Simulation summary

## rock-salt PuAs
DFT (PBEsol) results
N(E) within ~0.2 eV of EF: 3.594 states/eV per atom
average Fermi velocity: 0.741 10⁵ m/s
spin polarization near EF: 97.07 %
largest local magnetic moment (spin contribution): 4.903 Bohr magnetons
expt.: ordered moment 0.75 μB (for Pu, at a low temperature, by neutron diffraction, on a single crystal)